First-principles data

LaSH (P-6m2, #187) (at 12 GPa) was studied in LDA, where its electron band mass equals 0.33 mₑ.

CrCo7 (P4/mmm) was studied in PBEsol (remark: doubtful), where its unit-cell edge length a equals 4.900 Å, its unit-cell edge length c equals 3.444 Å, its D_calc equals 9.328 g cm⁻³, its average nearest-neighbor distance equals 2.442 Å, its minimum first-shell distance around Co equals 2.441 Å and its longest Co bond length in the first coordination shell equals 2.454 Å.

Measurements on C5H4O3 (P21/c) at ambient pressure find a volume of 9.97 Å³/atom (120 K, diffraction). Within r2SCAN+D3(BJ), C5H4O3 (P21/c) (at 8 GPa) (remark: doubtful: the cell isn't fully relaxed) is found to have an atomic volume of 7.5 Å³/atom.

FePtAuCu (I-4m2, #119) was studied in MS2, where its E_form equals -0.10 eV per atom.

When unstrained MgNb2O6 (Pbcn) is measured, the optical gap is 4.2 eV (single crystal, 15 K, optical absorption edge). MgNb2O6 (P-31m, #162) (at the lattice parameters of MgV2O6) was studied in HSE12, where its calculated band-gap energy equals 5.10 eV.

Within DD-RSH-CAM, CsKTeF6 (P312) (+1.2% shear strain between [0001] and [11-20]) is found to have a calculated Eg (direct) of 8.468 eV and a median optical transition energy of 15.83 eV.

Within HSE06, SnGeO4 (Cmmm, #65) (+1.2% equibiaxial strain in (100)) is found to have a calculated band-gap energy of 2.71 eV.

Within r2SCAN, InZr4SnN4 (Cm, #8) is found to have a mean Sn-site bond distance (CN = 4) of 3.110 Å.

Experiment gives C18H4F4N4S4 (P-1) a = 3.855, b = 6.64, c = 16.61 Å (single crystal, single-crystal X-ray diffraction, on the paper's own axes). C18H4F4N4S4 (P-1, #2) (at 1 GPa) was studied in HSE06+D3, where its unit-cell edge length a equals 4.227 Å, its cell length b equals 6.456 Å, its unit-cell edge length c equals 15.06 Å, its D_calc equals 2.010 g cm⁻³, its average nearest-neighbor distance equals 1.317 Å and its minimum first-shell distance around H equals 1.079 Å.

Within SevenNet-0 (machine-learned potential), MgGeN2 (R-3m, #166) is found to have a bulk modulus K of 187 GPa.

As measured, Fe3Pt (Pm-3m) has a volume of 12.97 Å³/atom (diffraction). Fe3Pt (P4/mmm, #123) was studied in PBEsol, where its atomic volume equals 12.4 Å³/atom.

Mo4GaTe4Se4 (F-43m, #216) (-0.75% equibiaxial strain in (001)) was studied in PBEsol, where its D(E) averaged from about 0.4 eV below to about 0.4 eV above EF equals 0.605 states/eV per atom, its strain energy equals 0.855 meV per atom and its mean in-plane stress (negative in compression) equals -0.837 GPa.

LiN3 (R-3m) was studied in PBEsol, where its static relative permittivity equals 8.8.

Nb3TiO8 (Pmmm, #47) was studied in r2SCAN, where its atomic volume equals 11.5 Å³/atom.

Within HSE06@PBE, Rb2PtF6 (P-3m1, #164) is found to have a calculated band-gap energy of 4.82 eV.

Within PET-MAD-S 1.6+D3(BJ) (machine-learned potential), HfPt2S3Se3 (P3m1, #156) (remark: without LO-TO splitting) is found to have a highest optical phonon frequency at Γ of 343 cm⁻¹.

In experiments on Ga (Cmce), the band gap is 0 eV (a metal, no gap). Within PBEsol, Ga (R-3m, #166) is found to have a calculated band-gap energy of 0.00 eV.

A freestanding sheet of InI3 was studied in HLE17, where its ionization potential equals 7.93 eV.

As measured, PbB2O4 (phase not stated) has a formation enthalpy of -1556 kJ/mol (298 K). Within PBEsol, PbB2O4 (Cccm, #66) is found to have an E_form of -2.09 eV per atom.

Ca2GeSe4 (Cmmm, #65) (at the lattice parameters of Ca2SnSe4) was studied in r2SCAN (remark: doubtful: the gap is so narrow that the bands may be crossed or inverted), where its calculated band-gap energy equals 0.06 eV.

Hf2N2Se (P63/mmc, #194) (-1.6% equibiaxial strain in (0001)) was studied in PBEsol, where its hole effective mass mh* harmonically averaged over directions equals 0.383 mₑ, its strain energy equals 9.296 meV per atom and its mean in-plane stress (negative in compression) equals -6.252 GPa.

Within evGW@r2SCAN, Al4Se4TeS (Pmm2, #25) (biaxially strained by +3% in the (100) plane, cell otherwise fixed) is found to have a calculated band-gap energy of 4.09 eV.

Within r2SCAN, HfZrIr2Co2In2 (P-4m2) (-0.8% biaxial strain in the (001) plane) (remark: doubtful) is found to have a strain energy of 1.412 meV per atom.

Within PBEsol, Sr2Os4GeP3 (Amm2, #38) (at 3 GPa) is found to have an atomic volume of 17.3 Å³/atom.